Simulation summary

ordered InTe0.5Se0.5 (P3m1) | LDA | volume: 30.4 A^3/atom
ZrBaO3 (Pm-3m), in the unit cell of BaMoO3 | HSE06 | calculated VBM–CBM gap: 4.92 eV [observed: unstrained ZrBaO3 (cubic perovskite, Pm-3m): band gap 5.3 eV]
Ruddlesden–Popper Nb2SrLi2O7 (I4/mmm), +1.5% strain along the [001] axis, no transverse cell relaxation | GGA-PBE | hole effective mass (harmonic mean over directions): 1.775 m0 | strain energy per atom: 0.569 meV per atom | uniaxial stress σ (positive in tension): 1.443 GPa
ZnHg2Se3 (C2) | PBE+D3(BJ) | cell length a: 6.887 Å | lattice parameter b: 4.395 Å | c lattice constant: 9.653 Å | calculated density: 8.012 g/cm^3 | mean distance to the closest neighbouring atom: 2.510 Å | interaxial angle β in the conventional cell: 93.51 °
hexagonal WO3 (P6/mmm) | GGA-PBE | calculated density: 6.309 g/cm^3 | mean distance to the closest neighbouring atom: 1.913 Å | cell length a: 7.436 Å | c lattice constant: 3.823 Å | minimum pair distance r_min around W sites: 1.911 Å [observed: a = 7.298, c = 3.899 Å (powder, diffraction); WO3 (P21/c): density 7.16 g/cm³ (crystalline, approximate)]
V2MoRu3Si3 (Amm2) | GGA-PBEsol | near-Fermi-level density of states (DOS, window half-width ≈ 0.2 eV): 0.994 states/eV per atom
ordered Hf1.5Zr1.5Al3C5 (P-3m1), uniaxial strain ε = -1% along [0001] | GGA-PBEsol | cell length a: 3.330 Å | c lattice constant: 27.12 Å | calculated density: 6.958 g/cm^3 | mean distance to the closest neighbouring atom: 2.127 Å | minimum distance from Al to its nearest neighbors: 1.923 Å | longest Al bond length in the first coordination shell: 2.050 Å
Al2InAs2Sb (Imm2), uniaxial strain ε = +1.6% along [010] | PET-OMAD-S (machine-learned potential) | volume: 26.5 A^3/atom
SnZrMg4O8 (F-43m) | HSEsol | calculated min. direct gap: 4.218 eV
Al2Sc2InYN6 (C2), uniaxial strain ε = +0.8% along [010] | GGA-PBE | strain energy per atom: 0.594 meV per atom | uniaxial stress σ (positive in tension): 2.388 GPa
AlFeBi2O6 (C2/m) | PET-OMat-S (machine-learned potential) | volume: 12.0 A^3/atom
ThCr2Si2-type BaRu2As2 (I4/mmm) | GGA-PBEsol | bulk resistivity × MFP, c direction: 31.66 10⁻¹⁶ Ω m²